Calculated properties

Task: estimate the rVV10 result for fcc Sr.
Answer: net spin moment 0.00 Bohr magnetons per atom

Task: estimate the r²SCAN+D3 result for A15 AlNb3.
Answer: net spin moment 0.00 Bohr magnetons per atom

Q: What does vdW-DF2 give for In3Gd (space group #221) (remark: in its own antiferromagnetic order)?
A: The net spin moment is 0.00 Bohr magnetons per atom.

Task: estimate the r²SCAN0 result for CeNiC2 (space group Amm2) (remark: in its own antiferromagnetic order).
Answer: net spin moment 0.00 Bohr magnetons per atom

Q: What does optB86b-vdW give for A15 Ti3Ir (space group Pm-3n)?
A: The net spin moment is 0.00 Bohr magnetons per atom.

Q: What does HSEsol give for Ti2Na2Sb2O (space group #139)?
A: The net spin moment is 0.03 Bohr magnetons per atom.

Task: estimate the AM05 result for tetragonal VEuO4 (space group #141).
Answer: net spin moment 1.00 Bohr magnetons per atom

Q: What does r²SCAN0 give for Ru2VGe (space group Fm-3m) (remark: in its own antiferromagnetic order)?
A: The net spin moment is 0.00 Bohr magnetons per atom.

Task: estimate the revPBE result for CdI2-type FeI2 (remark: it relaxed far from the starting structure).
Answer: net spin moment 1.33 Bohr magnetons per atom

Q: What does rev-vdW-DF2 give for C15 Cr2Zr (space group #227)?
A: The net spin moment is 0.00 Bohr magnetons per atom.

Q: What does r²SCAN+D3 give for columbite-type Nb2NiO6?
A: The net spin moment is 0.22 Bohr magnetons per atom.

Task: estimate the HSE06+D3 result for spinel V2FeO4 (remark: D3 may have made this false).
Answer: net spin moment 1.14 Bohr magnetons per atom
Experiment gives V2FeO4 (Fd-3m) a saturation moment per atom of 0.151 μB (spinel).

Task: estimate the RPBE result for Al5Co2 (space group #194).
Answer: net spin moment 0.00 Bohr magnetons per atom

Task: estimate the B3LYP result for MoCeO4Cl (space group #7).
Answer: net spin moment 0.14 Bohr magnetons per atom

Task: estimate the revPBE result for AgCs2F4 (space group #64).
Answer: net spin moment 0.14 Bohr magnetons per atom
Experiment gives AgCs2F4 (Cmce) a saturation moment per atom of 0.1143 μB (K2NiF4-type layered perovskite, powder, 5 K, field-magnetization scan).

Task: estimate the r²SCANh result for Cr2N (space group P-31m).
Answer: net spin moment 0.05 Bohr magnetons per atom

Task: estimate the r²SCAN+rVV10 result for Ba2GdInSe5 (space group Cmc21) (remark: in its own antiferromagnetic order).
Answer: net spin moment 0.00 Bohr magnetons per atom

Q: What does PBE0 give for EuKSiS4 (space group #4)?
A: The net spin moment is 0.86 Bohr magnetons per atom.

Task: estimate the DFT-PBEsol result for GaGd4SbS9 (space group #41) (remark: in its own antiferromagnetic order).
Answer: net spin moment 0.00 Bohr magnetons per atom

Task: estimate the OFR2 result for beta-AuTi3 (space group #223).
Answer: net spin moment 0.00 Bohr magnetons per atom

Task: estimate the r²SCAN+D3 result for monoclinic double perovskite NbYbSr2O6 (remark: in its own antiferromagnetic order).
Answer: net spin moment 0.00 Bohr magnetons per atom

Q: What does PBE0 give for orthorhombic FeTmO3 (remark: in its own antiferromagnetic order; 4f moments left out)?
A: The net spin moment is 0.00 Bohr magnetons per atom.

Q: What does AM05 give for ScRh3 (space group Pm-3m)?
A: The net spin moment is 0.00 Bohr magnetons per atom.

Q: What does hybrid DFT (HSE06) give for Ga3Sc5 (space group #193)?
A: The net spin moment is 0.00 Bohr magnetons per atom.